Computed values

## HfSr₂GeO₆ (I4₁/amd)
GGA-PBEsol results
ΔHf: -2.87 eV/atom

## AlMg₂CuTe₄ (I4̄)
HSE06+D3 results
ΔHf: -0.67 eV/atom

## GeAs (germanium monoarsenide) (P6₃/m)
HSE06 results
calculated band gap Eg: 1.87 eV
experimental value: GeAs (monoclinic layered, C2/m): band gap = 0.8 eV (single crystal, 77 K, scanning tunnelling spectroscopy)

## ZnInAl4As5Te (Pmc21)
r²SCAN results
modulus of rigidity: 37 GPa
Young's modulus: 93 GPa

## SrGa2O4 (P21)
r²SCAN results
hole self-trapping energy: 1.01 eV
depth of the hole polaron level: 2.34 eV

## AsS₇ (P1)
G0W0 with spin-orbit coupling results
calculated band gap Eg: 3.57 eV

## Rh₅La₆ (Pnnm)
r²SCAN results
calculated band gap Eg: 0.00 eV

## Sn₃Ag₂PtNa₃ (Pnma), (101) surface
r²SCAN results
surface energy σ: 0.50 J/m^2

## TiB2 (I41/amd), (110) surface
r²SCAN results
surface energy σ: 3.40 J/m^2

## Pt₇Fe₂ (P3̄1m)
r²SCAN results
maximum atomic magnetic moment μ_max: 3.44 μB
net magnetization: 0.80 T
magnitude of the spin polarization at the Fermi level: 14 %
min(E_non-FM) − EFM: 11.1 meV per magnetic atom

## MoReSi4 (P4/mmm), (101) surface
r²SCAN results
surface energy σ: 1.21 J/m^2

## Zr₇N₁₀ (C2/m)
r²SCAN results
ΔHf: -1.47 eV/atom

## CuAu₇Se₈O₂₄ (P1̄)
optB86b-vdW results
density: 6.55 g/cm^3
signed distance to the hull of all other phases (positive above): 47 meV/atom

## GaSiTe (R3̄m)
r2SCAN+D4 results
ΔHf: -0.25 eV/atom

## AlGa₃N₄ (Cmc2₁)
a search for surface states (r2SCAN) results
remark: may differ on a face or cut of like energy
calculated energy range of the band gap covered by surface states: 0.52 eV
calculated extent of occupied surface states into the band gap: 0.19 eV
calculated intrusion of empty surface bands into the bulk gap: 0.34 eV

## Zn₁₂Mg₃GeF₃₂ (C2)
r2SCAN+rVV10 results
volume per atom: 11.3 A^3/atom

## In₂TeS₂ (I4₁md), carriers: electrons
a model fitted to full electron-phonon transport (PBEsol, on bands fitted to HSE06's, with spin-orbit coupling) results
optimized power factor S²σ for electron doping (directional mean, model calibrated on full matrix elements): 4.2 μW/(cm K²)

## Cs3NbTeS3 (P1), no spin
r2SCAN+rVV10 results
ΔHf: -1.39 eV/atom

## yttrium aluminum gallium garnet (Al₂Ga₃Y₃O₁₂)
r²SCAN results
density: 5.34 g/cm^3
signed distance to the hull of all other phases (positive above): -7 meV/atom
cohesive energy (E_coh): 6.24 eV/atom

## Pb3Ge2O10 (C2/m), interstitial Cu
r²SCAN results
remark: may include the filling of a band
binding energy of an extra copper atom to the host lattice: -0.16 eV

## zircon-type scandium(III) phosphate
r²SCAN results
modulus of rigidity: 88 GPa
Young's modulus: 226 GPa

## Zn₂AsI (I4̄2d)
HSE06 results
calculated smallest valence-to-conduction band separation at the same k-point: 2.30 eV

## Hf₂Sc₆N₇ (Fm3̄m)
r²SCAN results
modulus of rigidity: 157 GPa
Young's modulus: 377 GPa

## Nb₂CaO₄ (Pbcn)
r²SCAN results
density: 5.47 g/cm^3
signed distance to the hull of all other phases (positive above): 17 meV/atom
cohesive energy (E_coh): 6.67 eV/atom